Computed values

[HSE06 hybrid DFT] LiCa2C3H [P4/mbm]: calculated band gap E_g = 2.00 eV
[HSE06 hybrid DFT] trigonal K₃FeAs₂O₆ [No. 164]: calculated band gap E_g = 2.55 eV
[HSE06 hybrid DFT] monoclinic ZnBe₂Te₃ [No. 9]: calculated band gap E_g = 2.74 eV
[G0W0 with spin-orbit coupling] yttrium orthoaluminate perovskite: calculated band gap E_g = 8.35 eV
[HSE06 hybrid DFT] AlHS [Pnnm]: calculated band gap E_g = 4.40 eV
[r2SCAN meta-GGA] hexagonal YPt₂B [No. 180]: calculated band gap E_g = 0.00 eV
[DD-r2SCANH] PKU-5 (Al4B6O15): calculated band gap E_g = 10.14 eV
[HSE06 hybrid DFT] KNa7Al8Si8O32 [P1]: calculated band gap E_g = 6.31 eV
[HSE06 hybrid DFT] Zn2GeSiP4 [I-4]: calculated band gap E_g = 1.87 eV
[HSE06 hybrid DFT] tetragonal ordered CuTe₀.₅S₀.₅ [No. 115]: calculated band gap E_g = 0.00 eV
[HSE06 hybrid DFT] monoclinic double perovskite Sr₂CaMoO₆: calculated band gap E_g = 3.79 eV [measured: optical gap = 2.7 eV (at room temperature, from the onset of optical absorption)]
[HSE06 hybrid DFT] Li2TlBi [Fm-3m]: calculated band gap E_g = 0.00 eV